Calculated properties

DD-r2SCANH gives La4O4TeS (space group Cmmm) a calculated band gap E_g of 3.9 eV. HSE06 gives AgMg2AlO4 (space group I-42m) an average volume per atom of 12 Å^3/atom. r2SCAN+SOC gives K4ZnSb2 (space group R-3m) a formation enthalpy of -0.6 eV atom⁻¹. EAM (force field) gives CuTi3 (space group I4/mmm) (remark: doubtful: it relaxed to a cell whose proportions differ from the given one's by over 8%) an average volume per atom of 16 Å^3/atom. Experiment gives CuTi3 (P4/mmm) a volume of 15.53 Å³/atom (diffraction). PBEsol predicts that Ti4MoPd3 (space group P4/mmm) has a bulk modulus B of 175 GPa. PBEsol predicts that CuAl4Si (space group I41/amd) has an average volume per atom of 17 Å^3/atom. SG4 gives CoPtO2 delafossite an average volume per atom of 10 Å^3/atom. vdW-DF-C09 predicts that RbCl2F (space group P4/mmm) has an average volume per atom of 26 Å^3/atom. r²SCAN gives MgZn3Se3Te (space group Amm2) (+1.5% biaxial strain in the (001) plane) a low-frequency dielectric constant of 9. PBEsol predicts that zinc metasilicate (space group Amm2) (remark: doubtful) has a m_h* (harmonic average over directions) of 1.806 m0. r²SCAN gives LaBi2O4Br (space group P4/mmm) (+1.6% uniaxial strain along [100]) (remark: without LO-TO splitting) a highest phonon wavenumber at q = 0 (without LO–TO splitting) of 507 cm-1. PET-OMat-S (machine-learned potential) gives Ag4SrP2 (space group R-3m) a modulus of rigidity (Hill average) of 21.73 GPa, a Young's modulus E in the Hill approximation of 58.77 GPa, an elastic modulus C11 of 117.2 GPa, an elastic modulus C12 of 63.61 GPa, an elastic modulus C13 of 37.20 GPa and an elastic modulus C33 of 96.81 GPa. r²SCAN predicts that Al2GaSb3 (space group Cmc21) has a min. optical phonon freq. at Γ (imag. as negative) of 45.59 cm-1, a κ_l,avg (300 K) of 31.79 W/m·K and an isotropic average of the lattice thermal conductivity tensor at 300 K in the absence of isotopic disorder of 32.41 W/m·K. mTASK predicts that ordered AlP0.5Sb0.5 (space group P3m1) (+2% biaxial strain in the (0001) plane) has a calculated direct band gap of 1.738 eV. r²SCAN gives zincblende magnesium telluride an average volume per atom of 34 Å^3/atom. Measurements on MgTe (P63mc) find a volume of 33.00 Å³/atom (diffraction). PET-OMat-S (machine-learned potential) gives Al4InN4As (space group R3m) an elastic modulus C44 of 60.24 GPa, a Voigt-Reuss-Hill Poisson ratio ν_VRH of 0.292, a theoretical Vickers hardness (H_v, empirical model) of 9.310 GPa, a polycrystalline longitudinal sound velocity of 6.989 km s⁻¹, a speed of sound (shear waves, polycrystal) of 3.788 km s⁻¹ and an elastic Debye temperature θ_D of 526.3 K. r²SCAN predicts that AlIn2AsSb2 (space group P3m1) (+2% biaxial strain in the (0001) plane, other dimensions held) has a min. optical phonon freq. at Γ (imag. as negative) of 26.39 cm-1. PBEsol predicts that InLu7O12 (space group Pm) has a formation enthalpy of -3.2 eV atom⁻¹. PBEsol predicts that In2Mg3O6 (space group R3m) has a bulk modulus B of 129 GPa. vdW-DF-cx gives strontium stannate (space group Pm-3m) (at 10 GPa) an average volume per atom of 13 Å^3/atom. As measured, SrSnO3 (Pnma) at ambient pressure has a volume of 13.13 Å³/atom (diffraction). SevenNet-l3i5 (machine-learned potential) predicts that GaCo6Mo (space group P4/mmm) has a modulus of rigidity (Hill average) of 78.82 GPa, a Young's modulus E in the Hill approximation of 207.2 GPa, an elastic modulus C11 of 315.9 GPa, an elastic modulus C12 of 64.33 GPa, an elastic modulus C13 of 168.1 GPa and an elastic modulus C33 of 248.6 GPa. PBEsol predicts that InHg2KSe4 (space group I222) has a min. optical phonon freq. at Γ (imag. as negative) of 34.33 cm-1, a one-third of the trace of the high-frequency dielectric tensor of 7.013 and a n_∞ (orientational average) of 2.648. LAK predicts that Sn2CdPbS4 (space group P2/m) has a formation enthalpy of -0.5 eV atom⁻¹. PBEsol+DMFT gives IrMnMoGe (space group Imm2) a largest local d moment surviving at long times in the paramagnet of 2.804 μ_B and a largest instantaneous d-electron local moment of 3.117 μ_B.